- Bi6O8S (R-3), at 10 GPa: GGA-PBEsol change in volume -12.87 %
- B6As5Sb (Cm): GFN1-xTB (tight binding) volume 13.6 Å³ per atom
- Al3In3Sb4As2 (P3m1): r2SCAN+rVV10 (remark: doubtful: the gap is so narrow that the bands may be crossed or inverted) computed smallest direct gap 0.102 eV
- Ir7Ga (Fm-3m): GFN1-xTB (tight binding) bulk modulus 193 GPa
- PtRhNiAl3 (P4mm), -2.4% [110] uniaxial strain: SevenNet-l3i5 (machine-learned potential) energy relative to the unstrained cell 1.743 meV/atom, uniaxial stress, positive in tension -1.701 GPa
- MoCr4Al (F-43m): LDA energy of formation -0.07 eV per atom
- BaPbAu2As2 (P-3m1), under biaxial strain of +1.6% in the (11-20) plane: r²SCAN volume 26.0 Å³ per atom
- Be3HgS4 (P-43m): r2SCAN-L energy of formation -0.81 eV per atom
- FeSi2 (Cmce), under biaxial strain of +1.5% in the (100) plane: r²SCAN hole mass (harmonic mean over directions) 0.263 m_e, energy relative to the unstrained cell 8.075 meV/atom, mean in-plane stress, positive in tension 6.863 GPa [experiment: unstrained FeSi2 (Cmce): hole mass 0.9 m_e (multi-band fit to Udono's measured conductivity)]
- BaSr2Lu2O6 (I4/mmm): r2SCAN+D3(BJ)-ATM lowest optical phonon at the zone centre (negative if imaginary) -59.09 cm⁻¹, mean electronic relative permittivity 3.742, long-wavelength refractive index (mean over directions) 1.934, birefringence (extraordinary less ordinary index) 0.059
- SrGaBi2 (P4/mmm): r²SCAN energy of formation -0.42 eV per atom
- Pd5SnP (P4/mmm): WC density of states within about 0.2 eV of the Fermi level 0.448 states/eV per atom
- CdPb7Te8 (R3m): HSE computed band gap 0.77 eV
- FeSbP (Pmn21): GGA-PBEsol elastic Debye temperature 495.8 K
- Ti2Au2AlGa (P-4m2): HSE computed band gap 1.02 eV
- Fe2Co2Al3Si (P4/mmm), +2% [001] uniaxial strain: SevenNet-0 (machine-learned potential) energy relative to the unstrained cell 2.491 meV/atom, uniaxial stress, positive in tension 3.444 GPa
- Ge2H7N3O2 (P-1): LDA mean electron mass 1.53 electron masses
- ZrNi4Zn2Ge (P4/mmm): HSE bulk modulus 157 GPa
- Ga4SeS3 (P1): HSE06+D3 volume 22.8 Å³ per atom
- Au2AsPS8 (P-4): MACE-MPA-0 (machine-learned potential) (remark: without LO-TO splitting) top optical phonon 377 cm⁻¹
- MgCdSn2Sb4 (I-4): PET-OMAD-S (machine-learned potential) shear modulus (Hill average) 20.09 GPa, Young's modulus (Hill average) 52.26 GPa, elastic constant C11 62.64 GPa, elastic constant C12 35.45 GPa, elastic constant C13 34.31 GPa, elastic constant C33 59.40 GPa
- Cu2STe (I-42d): MACE-MPA-0 (machine-learned potential) shear modulus (Hill average) 10.09 GPa, Young's modulus (Hill average) 28.65 GPa, elastic constant C11 64.13 GPa, elastic constant C12 56.22 GPa, elastic constant C13 56.52 GPa, elastic constant C33 68.32 GPa
- C2H2Cl4 (P21/c), under an applied pressure of 1 GPa: GW (G0W0 from r2SCAN) computed smallest direct gap 8.329 eV
- MoNi2Cu (P4/mmm): RPA@r2SCAN energy of formation 0.01 eV per atom
- Co2AuSn (P4/mmm): GGA-PBEsol volume 14.0 Å³ per atom
- SnTi3S8 (R-3m): GFN1-xTB (tight binding) (remark: doubtful: it relaxed to a cell whose proportions differ from the given one's by over 8%) computed band gap 0.00 eV
- In2Al2PAs3 (Cmmm), under an applied pressure of 4 GPa: GGA-PBEsol density of states within about 0.2 eV of the Fermi level 0.447 states/eV per atom
- Ag6CdIn (P4/mmm): r2SCAN+SOC energy of formation -0.05 eV per atom
- Na2MnI6 (Fm-3m): HSE density of states within about 0.2 eV of the Fermi level 0.271 states/eV per atom, spin polarisation near the Fermi level 39.57 %, largest spin moment on one atom 4.023 μB
- MoAu5 (P-62m), under biaxial strain of -1% in the (0001) plane: r²SCAN net moment 0.17 μB per atom
- LiNbO3-type TiMnO3, under an applied pressure of 10 GPa: LDA+U net moment 0.00 μB per atom
- Heusler TiCo2Al: MACE-MPA-0 (machine-learned potential) energy of formation -0.62 eV per atom [experiment: formation enthalpy -220 kJ/mol (powder, 298 K, high-temperature direct synthesis calorimetry)]